Calculated properties

o-hafnium(IV) oxide (Pca21), substitutional Y impurity at the Hf site (Y_Hf), 6.25% Y substitution | DD-r2SCANH | computed widest gap near the Fermi level 6.086 eV | computed gap between filled and empty levels 0.000 eV | net spin moment of the cell 1 μB | largest spin moment on one atom 0.134 μB; vs lab value: undoped HfO2 (phase not stated): band gap = 5.8 eV (approximate value)
Pb5SSe3Te (Cm), neutral vacancy on the Se sublattice (V_Se) (site 1 of 3), 30 atoms/cell | hybrid DFT (HSE06) | computed widest gap near the Fermi level 0.585 eV | computed gap between filled and empty levels 0.585 eV
yttrium indate (YInO3) (P63cm), substitutional vanadium impurity at the In site, 1 of 6 replaced | hybrid DFT (HSE06) | computed widest gap near the Fermi level 2.035 eV | computed gap between filled and empty levels 2.035 eV | net spin moment of the cell 2 μB | largest spin moment on one atom 1.634 μB; vs lab value: undoped YInO3 (P63cm): band gap = 3.8 eV (powder, diffuse reflectance edge)
LiNbO3-type zinc tin trioxide (R3c), substitutional Si impurity at the Sn site (Si_Sn), 1 of 8 replaced | GW (G₀W₀@HSE06) | computed widest gap near the Fermi level 3.676 eV | computed gap between filled and empty levels 3.676 eV; vs lab value: undoped ZnSnO3 (R3c): band gap = 3.4 eV
WMoS2Se2 (Pmn21), Ga substituting for W, 1 in 4 | DFT-PBEsol | computed widest gap near the Fermi level 0.296 eV | computed gap between filled and empty levels 0.000 eV; vs lab value: WMoS2Se2 (alloy, P63/mmc): optical gap = 1.74 eV (nanostructure, UV-Vis absorbance)
Pt2SnS2Se4 (P3m1) | HSE12 | computed widest gap near the Fermi level 0.395 eV | computed gap between filled and empty levels 0.395 eV
InScN2 (Pmma), substitutional O impurity at the N site (O_N) (next to 5 In and 1 Sc), 1 of 16 replaced | DFT-PBEsol | computed widest gap near the Fermi level 1.069 eV | computed gap between filled and empty levels 0.000 eV
silver bismuth tungstate (AgBiW2O8) (I-4), neutral native O interstitial (O_i), 24 atoms/cell | hybrid DFT (HSE06) | computed widest gap near the Fermi level 2.762 eV | computed gap between filled and empty levels 0.921 eV
3R-ScCuO2, B substituting for Cu, 1 in 13 | hybrid DFT (HSE06) | computed widest gap near the Fermi level 3.486 eV | computed gap between filled and empty levels 0.000 eV; vs lab value: undoped ScCuO2 (3-layer polytype, R-3m): optical gap = 3.88 eV (powder, UV-vis absorption spectra)
chalcopyrite AgInS2 (I-42d), P substituting for In, 1 in 8 | hybrid DFT (HSE06) | computed widest gap near the Fermi level 1.142 eV | computed gap between filled and empty levels 1.142 eV; vs lab value: undoped AgInS2 (chalcopyrite, I-42d): band gap = 1.9 eV
InGa2AlSb4 (P-4m2), Cd substituting for In, 1 in 4 | hybrid DFT (HSE06) | computed widest gap near the Fermi level 0.644 eV | computed gap between filled and empty levels 0.000 eV
AuYOSe (Cmme), substitutional H impurity at the O site (H_O), 1 of 8 replaced | optB88-vdW | computed widest gap near the Fermi level 0.662 eV | computed gap between filled and empty levels 0.000 eV
indium(II) sulfide (InS) (Pnnm) | hybrid DFT (HSE06) | computed widest gap near the Fermi level 2.525 eV | computed gap between filled and empty levels 2.525 eV; vs lab value: band gap = 2.07 eV (β, orthorhombic, indirect)
BiSF (Pnma), neutral interstitial H (H_i), 24 atoms/cell | DFT (LDA) | computed widest gap near the Fermi level 1.665 eV | computed gap between filled and empty levels 0.000 eV
orthorhombic potassium metaniobate | hybrid DFT (HSE06) | computed widest gap near the Fermi level 3.615 eV | computed gap between filled and empty levels 3.615 eV
PtSnS3Se (Cm), substitutional Bi impurity at the Pt site (Bi_Pt), 1 of 6 replaced | HSE06+D3(BJ) | computed widest gap near the Fermi level 0.756 eV | computed gap between filled and empty levels 0.000 eV
Cd3B2O6 (P-1) | hybrid DFT (HSE06) | computed widest gap near the Fermi level 3.348 eV | computed gap between filled and empty levels 3.348 eV
Zn2HgTe3 (Cc), substitutional In impurity at the Zn site (In_Zn) (site 2 of 2), 1 of 12 replaced | DFT (r2SCAN) | computed widest gap near the Fermi level 0.759 eV | computed gap between filled and empty levels 0.000 eV
Zn4Mg2S5N (Pc), well-separated dopants | hybrid DFT (HSE06) | computed widest gap near the Fermi level 3.227 eV | computed gap between filled and empty levels 0.000 eV
ScBiSb2Te6 (Cm) | HSE06+D3(BJ) | computed widest gap near the Fermi level 0.846 eV | computed gap between filled and empty levels 0.846 eV
NaKTeBr6 (P312), neutral native Br interstitial (Br_i), 27 atoms/cell | DFT-PBEsol | computed widest gap near the Fermi level 1.232 eV | computed gap between filled and empty levels 0.515 eV
Rb5AgO2Te (P4/mmm), Zn substituting for Ag, 1 in 4 | DD-PBE0 | computed widest gap near the Fermi level 2.101 eV | net spin moment of the cell 1 μB | largest spin moment on one atom 0.032 μB
AuAg3Se2 (R32) | hybrid DFT (HSE06) | computed widest gap near the Fermi level 0.619 eV | computed gap between filled and empty levels 0.619 eV; vs lab value: AuAg3Se2 (I4132): band gap = 0.9 eV (powder, diffuse reflectance)
pyrite-type GeN2 (Pa-3), Cl substituting for Ge, 1 in 8 | hybrid DFT (HSE06) (remark: doubtful: the moment doesn't fit the electron count, so bands are partly filled on this k-mesh) | computed widest gap near the Fermi level 1.055 eV | computed gap between filled and empty levels 0.000 eV | net spin moment of the cell 0.750 μB | largest spin moment on one atom 0.293 μB